DFT results

Compound & Space group & System & Theory & Cell volume per atom [Å3/atom] & lab value \\
\hline
AlTiTaN4 & Cmc21 & - & DFT-r2SCAN & 9.6 & - \\
Ru3AlSb4 & P2/m & - & r²SCAN+rVV10 & 19.2 & - \\
Mo1 O4 Y1 & P-1 & - & DFT-r2SCAN & 13.1 & - \\
Mo(NH$_{3}$)$_{4}$O(OH)·2H$_{2}$O & Cm & - & r²SCAN+rVV10 & 7.9 & - \\
MgNiFeSnSe4 & Pma2 & - & r²SCAN+rVV10 & 21.8 & - \\
Be1 Fe1 Si1 & P6$_{3}$/mmc & - & DFT-r2SCAN & 9.9 & - \\
orthorhombic Pb$_{3}$O$_{4}$ & Pbam & - & r²SCAN+rVV10 & 18.1 & volume 18.19 Å³/atom (200 K, diffraction) \\
O6 Rh3 Sc1 & Pc & - & DFT-r2SCAN & 10.4 & - \\
Hf1 P1 S6 Sb1 & P-1 & - & r²SCAN+rVV10 & 25.1 & - \\
As1 O6 Sc3 & P3 & - & r²SCAN+rVV10 & 13.0 & - \\
Na1 Ni5 O15 Sr5 & P1 & - & r²SCAN+U & 12.2 & - \\
Mg1 O6 Os2 & P4$_{2}$/mnm & - & DFT-r2SCAN & 10.8 & - \\
TcOsB4 & P-6m2 & - & DFT-r2SCAN & 9.0 & - \\
B3O3N & R32 & - & DFT-r2SCAN & 9.5 & - \\
Na2AlBO4 & P21/c & - & DFT-r2SCAN & 10.5 & - \\
BaSiO3 & Pbcm & - & DFT-r2SCAN & 14.5 & - \\
Ga1 O1 & P6$_{3}$/mmc & - & DFT-r2SCAN & 13.0 & - \\
Co1 Mn2 Si3 & P3 & - & DFT-r2SCAN & 11.4 & - \\
Fe4 Pd1 Rh3 & P4/mmm & - & DFT-r2SCAN & 13.5 & - \\
Ag2 Nb1 O3 & C2/m & - & DFT-r2SCAN & 15.3 & - \\
Fe1 Ga1 In1 N4 Y1 & Pca2$_{1}$ & - & DFT-r2SCAN & 13.8 & - \\
Al1 Fe1 Li1 Te4 & Pc & - & DFT-r2SCAN & 30.1 & - \\
ilmenite-type TiSnO$_{3}$ & R-3 & - & DFT-r2SCAN & 16.1 & - \\
Pt3 Sb5 Ti1 & P1 & - & r²SCAN+rVV10 & 22.2 & - \\
NiCo3S4 & P-3m1 & - & r²SCAN+rVV10 & 14.0 & - \\
Ge1 S2 & Cmce & non-spin-polarized & r²SCAN+rVV10 & 23.9 & Ge1 S2 (I-42d): volume 22.88 Å³/atom (diffraction) \\
Ba2Sr3O5 & Cmcm & - & DFT-r2SCAN & 18.4 & - \\
Ba1 Ca1 Sn1 & Pnma & - & DFT-r2SCAN & 38.1 & - \\
Ga1 Ge1 Mn2 Pd2 & P-3m1 & - & DFT-r2SCAN & 15.1 & - \\
Te3 V2 & C2/m & non-spin-polarized & r²SCAN+rVV10 & 24.1 & - \\
Ir1 La1 O5 Y1 & C2/m & non-spin-polarized & DFT-r2SCAN & 13.8 & - \\
Al12 Be2 Na2 Ni7 O36 Sc1 & P1 & - & DFT-r2SCAN & 9.1 & - \\